DFT results

KBiSn2O6 (P4/mmm) by DFT-PBEsol → effective mass of electrons 0.35 m₀
cubic PbMoO3 by DFT-r2SCAN (remark: without LO-TO splitting) → highest optical phonon frequency at Γ 567 cm^-1
Hf2ZrV (Imm2), +0.5% equibiaxial strain in (001) by DFT-PBE → lattice parameter along the a axis 3.398 angstrom, cell parameter along the b axis 9.892 angstrom, unit-cell parameter c 4.907 angstrom, density 10.05 g/cm^3, ⟨dNN⟩ 2.817 angstrom, shortest bond length from Hf to its first coordination sphere 2.798 angstrom
BaSr2Ru3O9 (Cmmm) by MS2 → net spin moment 0.40 μB/atom
HfTi2NbN4 (P4mm) by PW91 (remark: doubtful: it includes the strain energy of another functional's geometry) → ΔHf -1.53 eV per atom
anti-La2O3-type Mg3Sb2, -1% equibiaxial strain in (10-10) by PW91 (remark: doubtful: the gap is so narrow that the bands may be crossed or inverted) → computed minimum vertical band gap 1.060 eV
Si3Ge5 (Cm), +1.5% biaxial strain in the (001) plane by DFT-r2SCAN → longest Si bond length in the first coordination shell 2.444 angstrom, out-of-plane strain ε⊥ for the (001) orientation -0.835 %
L12 TiPt3 by DFT-r2SCAN → density of states within about 0.2 eV of the Fermi energy 0.350 states/eV per atom, mean Fermi speed 2.850 10⁵ m/s
Co5Cu (P-3m1), -0.8% equibiaxial strain in (0001) by MACE-MPA-0 (machine-learned potential) → atomic volume 10.9 Å3/atom
tetrataenite (NiFe), ε_[001] = -1.6%, uniaxial by DFT-PBE → net spin moment 1.64 μB/atom; vs observed: unstrained Fe0.5Ni0.5 (alloy, Fm-3m): saturation moment per atom 1.69 μB (experimental value quoted from Swartzendruber et al.)
Ti2IrPdSi4 (Pm), +3% equibiaxial strain in (001) by DFT-r2SCAN → lattice parameter along the a axis 4.918 angstrom, cell parameter along the b axis 4.014 angstrom, unit-cell parameter c 6.091 angstrom, density 7.119 g/cm^3, ⟨dNN⟩ 2.464 angstrom, shortest bond length from Si to its first coordination sphere 2.421 angstrom
ThRh2 (P63/mmc), under an applied pressure of 4.5 GPa by DFT-r2SCAN → atomic volume 18.4 Å3/atom; vs observed: ThRh2 (P63/mmc) at ambient pressure: volume 18.09 Å³/atom (diffraction)